| Crystal | Space group | Case | Theory | Remark | Result | experimental value |
|---|---|---|---|---|---|---|
| W2TiRuO8 | P2/m | +3% biaxial strain in the (001) plane, other dimensions held | PBE | - | average nearest-neighbour interatomic distance 1.976 Å; min. Ru–1NN distance 2.095 Å; largest Ru–ligand distance in the first coordination shell 2.106 Å | - |
| CaSn | Cmcm | +2% uniaxial strain along [001] | PBE | - | lattice constant a 4.790 Å; cell parameter along the b axis 11.55 Å; unit-cell edge length c 4.479 Å; calculated density 4.255 g/cm3; average nearest-neighbour interatomic distance 3.117 Å; min. Ca–1NN distance 3.259 Å | CaSn (base-centered orthorhombic Cmcm): a = 4.81, b = 11.54, c = 4.35 Å (single crystal, single-crystal X-ray diffraction, on the paper's own axes) |
| ordered Ba0.8Ca0.2SnO3 | P4/mmm | - | PBE | doubtful: it includes the strain energy of another functional's geometry | ΔEf -2.1 eV per atom | - |
| ordered Mg0.5Zn0.5O | P3m1 | at 1.5 GPa | HSE06@PBE | - | calculated direct gap Eg,dir 3.625 eV | Mg0.5Zn0.5O (alloy, P63mc): band gap = 4.5 eV (film) |
| MgCd2Zn3O6 | C222 | -0.5% biaxial strain in the (010) plane | PBE | - | directionally averaged hole effective mass (harmonic mean) 0.364 m0; energy difference ΔE with respect to the unstrained lattice 0.200 meV/atom; average in-plane stress (tensile positive) -0.410 GPa | - |
| MnFeNi6 | P4/mmm | -1.5% biaxial strain in the (110) plane | PBEsol | - | (110) out-of-plane strain 1.056 % | - |
| SiGe2C | P-6m2 | - | PBE | - | density of states N(E) averaged over approximately EF ± 0.2 eV 0.284 states/eV per atom | - |
| CdV2Se4 | Fd-3m | - | WC | doubtful: it includes the strain energy of another functional's geometry | ΔEf -0.6 eV per atom | - |
| InGaNAs | R3m | - | SCAN | - | density of states N(E) averaged over approximately EF ± 0.2 eV 0.082 states/eV per atom | - |
| IrSbS | Pmn21 | - | PET-MAD-S 1.6+D3(BJ) (machine-learned potential) | - | volume 19 Å³ per atom | IrSbS (Pca21): volume = 18.23 Å³/atom (diffraction) |
| In4BAs2Sb3 | Cm | - | PBEsol | - | volume 28 Å³ per atom | - |
| β-MoSi2 | - | - | AM05 | doubtful: the gap is so narrow that the bands may be crossed or inverted | calculated VBM–CBM gap 0.0 eV | - |